formula	space group	functional	remark	elastic Debye temperature θ_D [K]	lab value
B₄P₂AsSb	Cm, no. 8	PET-MAD-S 1.6 (machine-learned potential)	-	710.7	-
Sr₂In₃GaO₈	R3̄m, no. 166	r2SCAN	-	319.2	-
Sc4SbS4	C2/m	PET-OMat-S (machine-learned potential)	-	392.4	-
CuBSSe	I2₁2₁2₁, no. 24	PBEsol	-	452.6	-
Nb₆Mo₅Ru	Immm, no. 71	PBEsol	-	415.9	-
In₃AsS₂	Immm, no. 71	PBEsol	-	273.8	-
Ga₂BN₂P	Imm2, no. 44	r2SCAN	-	710.0	-
KCuTe	P6̄m2, no. 187	PBEsol	-	228.8	-
Zn₂CdO₃	Cmc2₁, no. 36	PBEsol	-	318.3	-
Ga₂Al₂PAs₃	Pmm2, no. 25	GFN1-xTB (tight binding)	-	322.4	-
Ba₂HfZr₂O₈	C2/m, no. 12	r2SCAN	-	347.6	-
SrMgNiGa	R3m, no. 160	PBEsol	-	266.6	-
AgSn₂Bi	P2₁/m, no. 11	PBEsol	-	116.8	-
CdNiF₄	Cmmm, no. 65	PBEsol	-	321.5	-
Mg₂NiCoSb₂	Ibam, no. 72	MACE-MPA-0 (machine-learned potential)	-	259.1	-
RuRh₄	C2/m, no. 12	PBEsol	-	531.4	Rh0.8Ru0.2 (alloy, Fm-3m): Debye temperature = 454.7 K (calorimetric, adiabatic calorimetry at 1.4-4.2 K)
La₂CuPd₅Al	Cm, no. 8	PET-OMat-S (machine-learned potential)	-	235.2	-
TlGeSbBr₆	P312, no. 149	PBEsol	-	106.4	-
Ni₂MnFe	C2, no. 5	SevenNet-0 (machine-learned potential)	-	360.5	-
Pt₅PdCo₅Ni	Cm, no. 8	EAM (force field)	-	292.8	-
Sc₄Tl₃InSe₈	R3̄m, no. 166	MACE-MPA-0 (machine-learned potential)	-	222.6	-
VWMo₂Si₈	Cmm2, no. 35	PBEsol	-	686.6	-
BaCuBiTe₃	P2₁/m, no. 11	PBEsol	-	171.6	-
Rb₂TeSe₂	Cmc2₁, no. 36	r2SCAN	-	152.2	-
NbNiAl₂	P4/mmm, no. 123	PBEsol	-	505.4	-
MgLa₃Ce₃Sn	P4̄m2, no. 115	PET-OMat-S (machine-learned potential)	-	177.8	-
Al₂Mo₃W₂	R3̄m, no. 166	EAM (force field)	-	364.8	-
YScInN₃	P4/nmm, no. 129	PBEsol	-	611.3	-
ScPd₄ZnIn₂	Immm, no. 71	MACE-MPA-0 (machine-learned potential)	doubtful: it relaxed to a cell whose proportions differ from the given one's by over 8%	230.4	-
Y3Ga	Cmmm	r2SCAN	-	260.0	-
SrMgPd	Pnma	PBEsol	-	247.0	-
CaPbSn₂Te₂S₂	Imma, no. 74	MACE-MPA-0 (machine-learned potential)	-	210.9	-